First-principles data

Compound & Symmetry & Case & measured & Method & Remark & Computed band gap [eV] \\
\hline
orthorhombic Na2MnCl4 & Pbam & spins alternating (010) planes & - & PBE0 & - & 5.93 \\
PbFCl-type BaFI & - & - & - & HSE06@PBE & - & 4.81 \\
Sc2InAlN4 & I-4m2 & +0.8% biaxial strain in the (100) plane & - & mBJ & - & 2.24 \\
cristobalite-type boron arsenate & - & +3% uniaxial strain along [110] & - & PBE0@PBE & - & 7.04 \\
GaAl2PAs2 & P3m1 & -1.5% uniaxial strain along [0001] & - & DFT (LDA) & - & 1.16 \\
rock-salt CaS & Fm-3m & - & band gap = 4.41 eV & DFT (PBEsol) & - & 2.26 \\
tetragonal ZrO2 (zirconia) & P42/nmc & +1.5% biaxial strain in the (110) plane, other dimensions held & unstrained ZrO2 (tetragonal, P42/nmc): band gap = 5.8 eV & HSE06@PBE & - & 6.00 \\
rutile nickel fluoride & - & - & band gap = 9.0 eV & hybrid DFT (HSE06) & - & 5.94 \\
wurtzite MgSe & P63mc & - & MgSe (zinc blende, F-43m): band gap = 4.05 eV (300 K) & DFT (r2SCAN) & - & 3.36 \\
monoclinic CdZnMo2O8 & P2 & +1.6% biaxial strain in the (100) plane, other dimensions held & - & PBE0@PBE & - & 4.75 \\
SiO2 & I41/amd & at 1.5 GPa & SiO2 (P3121) at ambient pressure: band gap = 8.6 eV (XPS valence edge plus core-level electron energy loss onset) & HSE06@PBE & - & 7.95 \\
trigonal FeCo4Ni & P3m1 & +1% biaxial strain in the (0001) plane & - & DFT (r2SCAN) & - & 0.00 \\
orthorhombic ScNbSn2F6 & Amm2 & - & - & hybrid DFT (HSE06) & - & 0.00 \\
wurtzite InP & P63mc & +0.8% uniaxial strain along [1-100] & InP (P63mc): band gap = 1.42 eV (nanostructure, 300 K, photoluminescence) & GW (G₀W₀@PBEsol) & - & 1.17 \\
monoclinic LuPO4 (lutetium phosphate) & P21/c & - & LuPO4 (I41/amd): optical gap = 8.6 eV (host exciton creation energy) & mBJ & - & 8.19 \\
trigonal Sc2AlN3 & P-3m1 & -0.8% uniaxial strain along [0001] & - & GW (G₀W₀@PBE) & doubtful: the result may have an error that comes from the set-up or the analysis & 1.39 \\
monoclinic Ge6SeTe5 & Cm & -2% biaxial strain in the (001) plane & - & HSE06@PBE & - & 0.60 \\
hexagonal LaCu2 & P6/mmm & -0.5% biaxial strain in the (11-20) plane & - & PBE+D3 & - & 0.00 \\
h-scandium nitride & - & - & ScN (Fm-3m): band gap = 0.9 eV & GW (G₀W₀@PBE) & - & 1.55 \\
tetragonal InGaN2 & P-4m2 & +4.5% uniaxial strain along [001] & In0.5Ga0.5N (alloy, wurtzite, P63mc): band gap = 1.75 eV (film, 295 K, optical absorption) & DFT (LDA) & - & 0.30 \\
trigonal Zn3In2S6 & P3m1 & +2.25% uniaxial strain along [1-100] & Zn3In2S6 (P3m1): optical gap = 2.74 eV (extrapolated as for an indirect gap, at room temperature, by diffuse reflectance, on a powder) & DFT (LDA) & doubtful: the gap is so narrow that the bands may be crossed or inverted & 0.03 \\
rhombohedral CoCu & R-3m & at 10 GPa & - & DFT (PBEsol) & - & 0.00 \\
InGaS2 & Pm & - & - & HSE06@PBE & - & 1.80 \\
rhombohedral MgZnO2 & R3m & at 3 GPa & MgZnO2 (alloy, P63mc): band gap = 4.5 eV (film) & DFT (PBE) & - & 1.68 \\